DFT results

With DFT (PBE), we obtain for 10H-ZnS (+1.5% biaxial strain in the (10-10) plane) a volume of 20.6 Å³ per atom. As measured, unstrained ZnS (10-layer polytype, P63mc) has a volume of 19.76 Å³/atom (diffraction).

With revPBE, we obtain for ordered Cd0.2Zn0.8S in R3m, rhombohedral (remark: doubtful: it includes the strain energy of another functional's geometry) a heat of formation of -0.82 eV/atom.

With DFT (PBE), we obtain for CoPt2Ni2Si4 in P3m1, trigonal (+0.5% uniaxial strain along [0001]) a volume of 14.4 Å³ per atom.

Calculations on ordered W1.5Mo0.5IrCu in Pm, monoclinic (+3% biaxial strain in the (010) plane, other dimensions held) with r2SCAN meta-GGA yield an electronic density of states near the Fermi level (within about 0.2 eV) of 0.730 states/eV per atom, a strain energy of 48.64 meV/atom and a ⟨σ_∥⟩ (tension positive) of 16.70 GPa.

Calculations on Ba2TiSnO6 in Fm-3m, cubic with DFT (PBEsol) yield a calculated lowest direct bandgap of 3.067 eV.

Calculations on CdZn3S4 in P3m1 (+3% biaxial strain in the (0001) plane, other dimensions held) with DFT (PBEsol) yield a calculated band gap E_g of 1.35 eV. When Cd0.25Zn0.75S (alloy, P63mc) is measured, the band gap is 3.2 eV (film, optical absorption).

Calculations on Zr2HfCN2 in I4/mmm, tetragonal with DFT (PBE) yield a calculated band gap E_g of 0.00 eV.

With r2SCAN meta-GGA, we obtain for ordered Hf1.5Ti1.5Al3C5 in P-3m1, trigonal (remark: doubtful: it includes the strain energy of another functional's geometry) a heat of formation of -0.72 eV/atom.

Calculations on YIn2N3 in P-3m1, trigonal with r2SCAN meta-GGA (remark: doubtful) yield a m_h* (harmonic average over directions) of 0.642 m0.

Calculations on ZrNb5 in P2/m, monoclinic (-0.75% uniaxial strain along [010]) with r2SCAN meta-GGA yield an electronic density of states near the Fermi level (within about 0.2 eV) of 1.391 states/eV per atom.

With PET-OMAD-S (machine-learned potential), we obtain for Sc2SeTe2 in P-6m2, hexagonal (+2% biaxial strain in the (0001) plane) a volume of 30.6 Å³ per atom.

Calculations on InFeNAs in P3m1, trigonal with DFT-LDA (remark: doubtful) yield a mean Fermi velocity ⟨v_F⟩ of 5.649 10⁵ m/s.

With MACE-MPA-0 (machine-learned potential), we obtain for MgCl2 in P4_2/mnm, tetragonal (-1% biaxial strain in the (001) plane) a volume of 22.2 Å³ per atom. As measured, unstrained MgCl2 (P-3m1) has a volume of 22.68 Å³/atom (diffraction).

With DFT (PBEsol), we obtain for K2NaGaAs2 in Ibam a calculated band gap E_g of 0.90 eV.

Calculations on RuNi3Ge2Si2 in Pm, monoclinic with PET-OMat-S (machine-learned potential) (remark: without LO-TO splitting) yield a highest-frequency Γ mode without LO–TO splitting of 378 1/cm.

With DFT (PBE), we obtain for a sheet of Ge2SSe3 (on the lattice of Sn2SSe3) (remark: doubtful) a conduction band minimum below the vacuum level of 5.82 eV.